DFT results

orthorhombic TaMo2VS8 (space group Pmm2, #25), shear strain of +3% between the [010] and [100] directions
functional: r2SCAN+D3(BJ)
calculated band gap: 0.00 eV

trigonal Zr3SeTe5 (space group P3m1, #156), (0001)-plane biaxial strain: -0.8%
functional: HSE06+D3(BJ)
calculated band gap: 0.00 eV

monoclinic In2AlSe2P2 (space group C2/m, #12)
functional: HSE06
calculated band gap: 0.00 eV

MgCd3S2Se2 (space group Fmm2)
functional: DSH
calculated band gap: 2.75 eV

orthorhombic TiPb2Se2S2 (space group Fmm2, #42), cell parameters taken from Cd2TiSe2S2
functional: HISS
calculated band gap: 0.00 eV

LaBr2 (space group R3m), -1.2% biaxial strain in the (0001) plane
functional: HSE06+D3(BJ)
calculated band gap: 0.00 eV

monoclinic ZnAgKS2 (space group P2/c, #13)
functional: r2SCAN+D4+SOC
calculated band gap: 2.17 eV

orthorhombic AgO2 (space group Immm, #71)
functional: LDA
calculated band gap: 0.00 eV

PbSnTe2 (space group Pmmn)
functional: HSE06
calculated band gap: 0.66 eV

3R-MoSSe (space group R3m, #160), (0001) plane strained biaxially by +1.5%, remaining dimensions unchanged
functional: GW (G₀W₀@HSE06)
remark: doubtful: the step to a band edge, which was taken from another method's bands, may not hold here
calculated band gap: 1.23 eV
experimental value: MoSSe (P3m1): band gap = 1.96 eV (film, 1 layer, 13 K, scanning tunnelling spectroscopy)

orthorhombic ordered Mg0.5Hg0.5Te (space group Pmn2_1, #31)
functional: HSE06
calculated band gap: 1.30 eV

AgAuS2 (space group C2/m), +2% uniaxial strain along [100], other dimensions held
functional: r2SCAN
calculated band gap: 0.00 eV

cubic vanadium (space group Im-3m, #229), uniaxial strain ∥ [111]: +1.5%, transverse dimensions constant
functional: r2SCAN
calculated band gap: 0.00 eV
experimental value: unstrained V (Im-3m): band gap = 0 eV (a metal, no gap)

K2ScSbTe3S (space group Pm), +2.4% uniaxial strain along [001]
functional: r2SCAN+D3(BJ)-ATM
calculated band gap: 1.67 eV

HfSnPtS6 (space group P3m1)
functional: PBEsol+SOC
calculated band gap: 0.68 eV

rhombohedral ordered Zn0.25Hg0.75Te (space group R3m, #160)
functional: B3LYP
calculated band gap: 0.45 eV

ScGaAl2N4 (space group P-42m), +1.5% biaxial strain in the (001) plane
functional: r2SCAN+rVV10
calculated band gap: 3.42 eV

rhombohedral AgCa2LiBr6 (space group R3, #146), uniaxial strain ∥ [1-100]: +4.5%, transverse dimensions constant
functional: LDA
calculated band gap: 2.85 eV

rhombohedral ordered Mg0.2Cd0.8Se (space group R3m, #160), (0001)-plane biaxial strain: -2.4%
functional: r2SCAN+D3(BJ)-ATM
calculated band gap: 1.28 eV

rhombohedral ZnK2Cs2As2 (space group R-3m, #166), cell parameters taken from Cs2K2ZnSb2
functional: r2SCAN
calculated band gap: 0.76 eV

trigonal ordered Sn0.25Si0.75 (space group P3m1, #156), uniaxial strain ∥ [0001]: -3%, transverse dimensions constant
functional: MS2
calculated band gap: 0.24 eV

monoclinic ordered Al1.5Ga0.5O3 (space group Pc, #7), [010] axis strained uniaxially by +2%
functional: rSCAN
calculated band gap: 5.14 eV
experimental value: Al1.5Ga0.5O3 (alloy, R-3c): band gap = 7.88 eV (film, XPS energy-loss onset)

L12 Pt3Zr (space group Pm-3m, #221), (001) plane strained biaxially by +1.5%, remaining dimensions unchanged
functional: LDA
calculated band gap: 0.00 eV

tetragonal MoCs2Br5 (space group P4/mmm, #123)
functional: HSE06
remark: not the ground state
calculated band gap: 1.56 eV